## Au1 Cs1 [No. 194]
HSE06 results
calculated least direct gap: 3.25 eV
calculated band gap with spin-orbit coupling: 3.14 eV
experimental value: Au1 Cs1 (Pm-3m): optical gap 2.6 eV (optical absorption)

## Ir1 O12 Tl6 [No. 148]
r2SCAN results
calculated band gap: 0.00 eV

## Ba2 Co1 Cu1 N2 [No. 14]
r2SCAN results
volume: 20.7 Å³ per atom

## Br6 Po1 Ru1 [No. 2]
r2SCAN+rVV10 results
energy of formation: -0.42 eV per atom

## O1 Zn3 [No. 5]
r2SCAN results
volume: 13.2 Å³ per atom

## N3 Nd2 Zr3 [No. 11], no spin
r2SCAN results
energy of formation: -1.41 eV per atom

## NaBi [P4/mmm], (110) surface
r2SCAN+rVV10 results
work function: 3.51 eV

## Bi3 Ga1 Se6 [No. 62]
r2SCAN+rVV10 results
energy of formation: -0.49 eV per atom

## WRe4OsC4 [P-6m2]
r2SCAN results
energy of formation: 0.02 eV per atom

## As1 Bi3 Cr1 [No. 12]
r2SCAN+rVV10 results
volume: 27.9 Å³ per atom

## Sc2IrO6 [P321]
r2SCAN results
energy of formation: -2.44 eV per atom

## Au1 Bi1 K1 Rb1 [No. 62]
HSE06 results
calculated band gap: 1.56 eV

## Zr2(CN2)N2 [P63/mmc]
r2SCAN results
net moment: 0.00 μB per atom

## Hf3 Si5 [No. 63]
r2SCAN results
density: 8.58 g/cm³
energy above competing phases: 10 meV/atom
cohesive energy: 5.94 eV/atom
states at Fermi level: 0.19 per eV per atom

## Co5 La4 Ru1 [No. 12], double counting: fixed, bands: r2scan, kelvin: 600
r2SCAN+DMFT at 600 K with a fixed double counting, paramagnetic results
paramagnet's gap by DMFT: 0.0 eV
paramagnet's largest lasting local moment along one axis by DMFT: 0.54 μB
largest instantaneous local moment along one axis by DMFT: 1.51 μB

## Au3IrOF4 [P-1]
r2SCAN results
remark: the magnetic order is undecided
largest atomic moment: 0.69 μB
magnetisation: 0.04 T
size of the spin polarisation at Fermi level: 38 %

## Al1 Cr1 Pt1 Se4 [No. 10]
r2SCAN+rVV10 results
energy of formation: -0.74 eV per atom

## Li1 O2 Ti1 [No. 227], bands: r2scan, kelvin: 600
r2SCAN+DMFT on the frontier bands at 600 K, paramagnetic results
paramagnet's gap by DMFT on the frontier bands: 0.0 eV

## Cu1 Na1 O2 [No. 227]
r2SCAN+U results
volume: 9.9 Å³ per atom
experimental value: Cu1 Na1 O2 (C2/m): volume 11.45 Å³/atom (diffraction)

## Fe1 Pd2 Se2 [No. 72], double counting: fixed, bands: pbesol, kelvin: 600
PBEsol+DMFT at 600 K with a fixed double counting, paramagnetic results
paramagnet's gap by DMFT: 0.0 eV
mass enhancement by DMFT: 2.72
electronic heat capacity coefficient γ by DMFT, per formula unit: 21.2 mJ/(mol K²)
paramagnet's largest lasting local moment along one axis by DMFT: 1.39 μB
largest instantaneous local moment along one axis by DMFT: 2.24 μB

## Cu1 O6 Ru2 [No. 60]
r2SCAN+U, by a search for non-collinear orders results
net moment with spins free to turn: 0.00 μB per formula unit

## Ag4 O5 Ru1 [No. 13]
r2SCAN results
energy of formation: -0.45 eV per atom

## BiSbSe4 [C2/m]
r2SCAN+rVV10 results
volume: 29.7 Å³ per atom

## Al2 Ca1 P2 Te1 [No. 160]
r2SCAN results
volume: 23.9 Å³ per atom

## ScTiSbO6 [P321]
r2SCAN+rVV10 results
calculated least direct gap: 2.67 eV

## Al1 Mn2 Pt2 Si1 [No. 11]
r2SCAN results
gain of a spin spiral over the lowest collinear order: 0.0 meV per magnetic atom
twist of the spin spiral: 0 ° per nm
angle from collinear of the spiral's nearest spins that turn: 0.00 °

## Fe1 Mn3 Ni4 [No. 139]
r2SCAN results
volume: 12.2 Å³ per atom

## Li1 S3 Zr2 [No. 194]
r2SCAN results
remark: the magnetic order is undecided
net moment: 0.13 μB per atom

## Be1 O7 Si2 Sr2 [No. 113]
r2SCAN results
bulk modulus: 113 GPa

## B1 Be3 Si2 Zr3 [No. 63]
r2SCAN results
net moment: 0.00 μB per atom

## Mo2 Se5 [No. 1]
r2SCAN+rVV10 results
density: 6.30 g/cm³
energy above competing phases: 13 meV/atom
cohesive energy: 4.28 eV/atom

## C1 Mn6 N1 Zn2 [No. 123]
r2SCAN with spin-orbit coupling, self-consistent results
self-consistent anisotropy constant K in r2SCAN: -1.01 MJ/m³
self-consistent anisotropy energy per magnetic atom in r2SCAN: -0.132 meV